Simulation summary

Ga3O14Si2Sr3Ta (P321, no. 150) by B3LYP → volume 13.6 Å³/atom; vs experimental value: volume 13.15 Å³/atom (diffraction)
SSiZr (P4/nmm, no. 129) by optB86b-vdW → volume 16.9 Å³/atom; vs experimental value: volume 16.95 Å³/atom (diffraction)
fluorite-type AuGa2 by optB88-vdW → volume 20.2 Å³/atom; vs experimental value: volume 18.57 Å³/atom (diffraction)
Cu2S3Sn (Cc, no. 9) by rVV10 → volume 20.9 Å³/atom; vs experimental value: volume 20.06 Å³/atom (293 K, diffraction)
Ba3ThSe7 (Imm2) by BEEF-vdW → volume 32.9 Å³/atom
NaMnF3 (Pnma) by PBE+U → volume 13.4 Å³/atom; vs experimental value: volume 12.76 Å³/atom (diffraction)
orthorhombic H2Sr by vdW-DF2 → volume 15.5 Å³/atom; vs experimental value: volume 14.93 Å³/atom (293 K, diffraction)
BaGa2O8Si2 (C2/c, no. 15) by RPBE → volume 15.8 Å³/atom; vs experimental value: volume 14.66 Å³/atom (diffraction)
Li2CdGeS4 (Pmn21) by PBE0 → volume 21.3 Å³/atom; vs experimental value: volume 21.10 Å³/atom (296 K, diffraction)
Br6TeTl2 (P4/mnc, no. 128) by RPBE (remark: it relaxed far from the starting structure) → volume 43.6 Å³/atom; vs experimental value: volume 33.10 Å³/atom (diffraction)
BrCuSe3 (Pmna, no. 53) by r²SCAN0 → volume 26.0 Å³/atom; vs experimental value: volume 24.80 Å³/atom (diffraction)
spinel Co3S4 by HSE → volume 15.6 Å³/atom; vs experimental value: volume 14.91 Å³/atom (diffraction)